{"compound": "Cs2ZrSCl4", "space_group": "P4mm", "method": "HSE06", "calculated bandgap energy [eV]": 3.47}
{"compound": "Rb5LaO4", "space_group": "Pmmn", "method": "DD-r2SCANH with spin-orbit coupling", "calculated bandgap energy [eV]": 4.31}
{"compound": "CuPN2", "space_group": "I-42d, No. 122", "method": "r2SCAN+rVV10", "calculated bandgap energy [eV]": 2.10}
{"compound": "lithium metavanadate", "space_group": "R3c, No. 161", "method": "QSGW", "calculated bandgap energy [eV]": 4.81, "observed": "LiVO3 (C2/c): band gap 3.1 eV (powder, 295 K, diffuse reflectance)"}
{"compound": "FeB-type YNi", "space_group": "Pnma, No. 62", "method": "r2SCAN", "calculated bandgap energy [eV]": 0.00}
{"compound": "Li2AuSn2", "space_group": "I41/amd", "method": "r2SCAN", "calculated bandgap energy [eV]": 0.00}
{"compound": "zinc bromide", "space_group": "I-42d, No. 122", "method": "GW (G0W0@r2SCAN)", "calculated bandgap energy [eV]": 5.76}
{"compound": "KBe2Sb2 (potassium beryllium antimonide)", "space_group": "I4/mmm, No. 139", "method": "r2SCAN+rVV10", "calculated bandgap energy [eV]": 0.00}
{"compound": "lead hafnate", "space_group": "Ima2, No. 46", "method": "DD-r2SCANH with spin-orbit coupling", "calculated bandgap energy [eV]": 4.04, "observed": "PbHfO3 (perovskite, Pbam): band gap 3.4 eV (optical measurement)"}
{"compound": "magnesium tungstate", "space_group": "C2, No. 5", "method": "HSE06", "calculated bandgap energy [eV]": 4.38, "observed": "MgWO4 (wolframite, P2/c): band gap 4.06 eV (direct, optical absorption)"}
{"compound": "thallium fluoroberyllate", "space_group": "P3, No. 143", "method": "HSE06", "calculated bandgap energy [eV]": 3.71}
{"compound": "Ga2Se5", "space_group": "I4/m", "method": "r2SCAN+D4", "calculated bandgap energy [eV]": 1.91}
{"compound": "PbNi(CN)4", "space_group": "P2/c, No. 13", "method": "HSE06", "calculated bandgap energy [eV]": 3.68}
{"compound": "InAlSe3", "space_group": "R3m", "method": "GW (G0W0@r2SCAN)", "calculated bandgap energy [eV]": 2.20}
{"compound": "K2ZrH6 (potassium zirconium hydride)", "space_group": "P-62m, No. 189", "method": "r2SCAN+rVV10", "calculated bandgap energy [eV]": 3.98}
{"compound": "BeICl", "space_group": "P42/nmc, No. 137", "method": "HSE06", "calculated bandgap energy [eV]": 4.23}
{"compound": "MgBeCl4 (magnesium beryllium chloride)", "space_group": "Cmcm, No. 63", "method": "HSE06", "calculated bandgap energy [eV]": 5.90}
{"compound": "CdTaSbO6", "space_group": "P312, No. 149", "method": "HSE06", "calculated bandgap energy [eV]": 4.13}
{"compound": "AgScSe2", "space_group": "R-3m", "method": "HSE06", "calculated bandgap energy [eV]": 1.87}
{"compound": "TcSn2", "space_group": "I4/m", "method": "r2SCAN", "calculated bandgap energy [eV]": 0.00}
{"compound": "MgHg2ZnS4", "space_group": "I-4", "method": "HSE06", "calculated bandgap energy [eV]": 1.94}
{"compound": "Na3AuO (sodium gold oxide)", "space_group": "Pm-3m, No. 221", "method": "HSE06", "calculated bandgap energy [eV]": 1.81}
{"compound": "TlScGa2O6 (thallium scandium gallium oxide)", "space_group": "Cm, No. 8", "method": "HSE06", "calculated bandgap energy [eV]": 3.07}
{"compound": "Zr2NbH2 (zirconium niobium hydride)", "space_group": "I4/mmm, No. 139", "method": "r2SCAN", "calculated bandgap energy [eV]": 0.00}